* GeSc2Te4 (R3m): rev-vdW-DF2 density ρ 5.527 g/cm³, average nearest-neighbor distance 2.851 Å, cell length a 4.075 Å, c 42.18 Å, mean distance d$_{avg}$ of the 6 nearest atoms from the Sc site 2.926 Å
* AlN (Fm-3m): hybrid DFT (HSE06) calculated E$_{gap}$ 6.12 eV [experiment: AlN (phase not stated): band gap = 5.9 eV (298 K, listed as indirect)]
* rutile HfO2 (P42/mnm): PET-OMAD-S (machine-learned potential) elastic stiffness constant C$_{11}$ 191.9 GPa, elastic stiffness constant C$_{12}$ 256.1 GPa, elastic stiffness constant C$_{13}$ 147.6 GPa, elastic stiffness constant C$_{33}$ 462.7 GPa, elastic stiffness constant C$_{44}$ 99.92 GPa
* B$_5$P$_3$As$_2$ (R3m), uniaxial strain ε = +1.5% along [0001]: PET-OMAD-S (machine-learned potential) mean atomic volume 12.5 Å³/atom
* hexagonal WSi2 (P6422): DFT-PBE enthalpy of formation -0.26 eV atom⁻¹ [experiment: WSi2 (I4/mmm): formation enthalpy = -92.885 kJ/mol]
* InGaSe$_2$ (I222): DFT-PBEsol mean atomic volume 24.3 Å³/atom
* ZrRuN$_2$ (R-3m), uniaxial strain ε = -1.5% along [11-20]: HSE06@PBE calculated smallest direct gap 1.859 eV
* Tl$_5$CoF$_8$ (R-3m): PBE+U cell length a 7.689 Å, c 18.51 Å
* GeY$_3$SbS$_7$ (P3m1): rVV10 hole eff. mass (directional harmonic avg.) 1.171 m0
* TiSnS$_4$, two-dimensional crystal, in-plane strain: -2%, biaxial: PET-OMat-S (machine-learned potential) E(ε) − E(0) 7.968 meV/atom, mean in-plane 2D stress (positive = tensile) -1.793 N/m
* FeNiSi2 (Pmn21): DFT (LDA) (remark: doubtful) D(E) averaged from about 0.2 eV below to about 0.2 eV above E$_F$ 0.168 states/eV per atom
* Ta$_2$NbMoC$_4$ (Cm): DFT-PBE shortest C–X distance (X in the first shell) 2.190 Å, maximum distance from C to its first-shell neighbors 2.311 Å
* CdInAlO$_4$ (Imma), under biaxial strain of +4.5% in the (001) plane, other dimensions fixed: optB86b-vdW effective mass of electrons 0.18 m0
* KSrFe$_4$As$_4$ (C2/m), uniaxial strain ε = +1% along [001]: DFT-PBE D(E) averaged from about 0.2 eV below to about 0.2 eV above E$_F$ 0.872 states/eV per atom
* fcc Au: DFT-PBEsol mean atomic volume 17.0 Å³/atom [experiment: volume = 16.96 Å³/atom (diffraction)]
* LiInO$_2$ (I4$_1$/amd): DFT-PBEsol calculated E$_{gap}$ 1.92 eV [experiment: optical gap = 4.0 eV (from a Tauc plot, at an unstated temperature, by diffuse reflectance, on a powder)]
* MoReTe$_4$ (P-6m2): vdW-DF D(E) averaged from about 0.2 eV below to about 0.2 eV above E$_F$ 0.635 states/eV per atom
* HfVO4 (R-3m): DFT (LDA) D(E) averaged from about 0.2 eV below to about 0.2 eV above E$_F$ 0.501 states/eV per atom, spin polarization near the Fermi level 100 %, maximum spin magnetic moment on a single atom 0.961 Bohr magnetons
* ZnPb$_2$SnO$_5$ (P3m1), +1.6% (0001) biaxial strain: rev-vdW-DF2 E(ε) − E(0) 5.052 meV/atom, avg. in-plane stress (+ = tension) 3.162 GPa
* TaVCN (Pmm2), +0.75% uniaxial strain along [100]: PBE+rVV10L D(E) averaged from about 0.2 eV below to about 0.2 eV above E$_F$ 0.674 states/eV per atom
* PbMgS$_2$ (R3m), under 8 GPa pressure: DFT (LDA) cell length a 3.777 Å, c 22.63 Å, density ρ 5.268 g/cm³, average nearest-neighbor distance 2.414 Å, shortest Pb–X distance (X in the first shell) 2.650 Å, maximum distance from Pb to its first-shell neighbors 2.650 Å
* marcasite-type RuSb2 (Pnnm): DFT-PBEsol enthalpy of formation -0.26 eV atom⁻¹ [experiment: formation enthalpy = -50.4 kJ/mol (give or take 0.016, by direct synthesis calorimetry)]
* Re$_2$O$_4$Cl$_5$ (P1), -0.75% (001) biaxial strain: HSE06@PBE net magnetization 0.09 μB per atom
* BiSb$_3$Se$_2$Te$_4$ (Pm): DFT-PBE calculated smallest direct gap 0.194 eV